DFT results

[GGA-PBEsol] Ru₃Ni (P4/mmm): formation energy per atom = 0.15 eV atom⁻¹
[HSE] magnesium sulfide (MgS) (P3m1) (remark: doubtful: it includes the strain energy of another functional's geometry): formation energy per atom = -1.55 eV atom⁻¹; vs measured: MgS (Fm-3m): formation enthalpy -345 kJ/mol (298 K, thermochemical tables)
[LDA] ZrMnPd₆ (P4/mmm): formation energy per atom = -0.50 eV atom⁻¹
[BEEF-vdW] TaVSSe₃ (P3m1) (remark: doubtful: it includes the strain energy of another functional's geometry): formation energy per atom = -0.77 eV atom⁻¹
[LDA] LiScPb₂O₆ (R3) (remark: doubtful: it includes the strain energy of another functional's geometry): formation energy per atom = -1.99 eV atom⁻¹
[r²SCAN] SrRh4P3 (P4/mmm): formation energy per atom = -0.98 eV atom⁻¹
[rVV10] C₆H₉GaF₃NO (P2₁/c): formation energy per atom = -0.73 eV atom⁻¹
[r2SCAN+rVV10] TiTaW3 (Fmm2) (remark: doubtful: it includes the strain energy of another functional's geometry): formation energy per atom = -0.02 eV atom⁻¹
[LDA] Ga₄B₄As₆BiSb (Pm) (remark: doubtful: it includes the strain energy of another functional's geometry): formation energy per atom = 0.08 eV atom⁻¹
[PET-MAD-S 1.6 (machine-learned potential)] Mo₅Sn (Cmmm): formation energy per atom = 0.16 eV atom⁻¹
[vdW-DF3-opt2] Hf₃TaSiGe (Ama2) (remark: doubtful: it includes the strain energy of another functional's geometry): formation energy per atom = -0.64 eV atom⁻¹
[HSE] chalcopyrite silver indium selenide (I-42d): formation energy per atom = -0.56 eV atom⁻¹; vs measured: formation enthalpy -241.8 kJ/mol
[SevenNet-0 (machine-learned potential)] Mg₃LiAg₂ (P4/mmm): formation energy per atom = -0.19 eV atom⁻¹
[LDA] C₁₆H₁₂N₈S₂ (P-1) (remark: doubtful: it includes the strain energy of another functional's geometry): formation energy per atom = -0.01 eV atom⁻¹
[vdW-DF-cx] CaMgMn₄O₁₀ (Amm2) (remark: not the ground state; doubtful: it includes the strain energy of another functional's geometry): formation energy per atom = -1.90 eV atom⁻¹
[MACE-MPA-0 (machine-learned potential)] HfCo₂NiSi₅ (P3m1): formation energy per atom = -0.47 eV atom⁻¹
[GGA-PBEsol] SrMg₂Au₂Si₂ (R-3m): formation energy per atom = -0.53 eV atom⁻¹
[HSE] Zn4NiCuGa2 (P4/mmm) (remark: doubtful: it includes the strain energy of another functional's geometry): formation energy per atom = -0.03 eV atom⁻¹
[rVV10] C₁₀H₈I₂N₂Pd (C2/c): formation energy per atom = -0.14 eV atom⁻¹
[r²SCAN] Nb₄N₅ (I4/m): formation energy per atom = -1.29 eV atom⁻¹
[r²SCAN] Al₅P₂AsSb₂ (P1): formation energy per atom = -0.49 eV atom⁻¹
[SevenNet-l3i5 (machine-learned potential)] ordered W₀.₅Mo₀.₅Co (P4/mmm): formation energy per atom = 0.04 eV atom⁻¹
[r²SCAN] Ba₂Zn₇Ge (P-4m2): formation energy per atom = -0.24 eV atom⁻¹
[HSE] MgCdZnSnS4 (I-4): formation energy per atom = -0.78 eV atom⁻¹
[r2SCAN+D3(BJ)] In₄Ga₂Te₃Se₃ (P3m1): formation energy per atom = -0.53 eV atom⁻¹
[MACE-MPA-0 (machine-learned potential)] MnPt₇ (I4/mmm): formation energy per atom = -0.20 eV atom⁻¹
[r²SCAN] CaIn₂SrCl₆ (R3): formation energy per atom = -2.02 eV atom⁻¹
[GGA-PBEsol] MnFe₁₅ (Pm-3m): formation energy per atom = 0.01 eV atom⁻¹
[PET-OMat-S (machine-learned potential)] WCrNi6 (Pmm2): formation energy per atom = -0.06 eV atom⁻¹
[MACE-MPA-0 (machine-learned potential)] La₃Sn₄Ge₂ (C2/m): formation energy per atom = -0.60 eV atom⁻¹
[r2SCAN+rVV10] LiFeBr2I2 (C2) (remark: doubtful: it includes the strain energy of another functional's geometry): formation energy per atom = -1.06 eV atom⁻¹
[r2SCAN+rVV10] BiSbTe3 (R3m) (remark: doubtful: it includes the strain energy of another functional's geometry): formation energy per atom = -0.20 eV atom⁻¹